Compound & Space group & Case & expt. & Method & Atomic volume [Å³ per atom] \\
\hline
CsLiCdF$_4$ & P4/mmm, #123 & - & - & GGA-PBE & 20.9 \\
tetragonal HfO$_2$ & - & at 12 GPa & HfO2 (P21/c) at ambient pressure: volume = 11.53 Å³/atom (diffraction) & PET-OMAD-S+D3(BJ) (machine-learned potential) & 10.1 \\
ordered Ge$_{0.2}$Si$_{0.8}$C & R3m, #160 & - & - & GGA-PBEsol & 11.0 \\
Mg$_6$As$_2$BiSb & Fmm2, #42 & - & - & GGA-PBE & 27.4 \\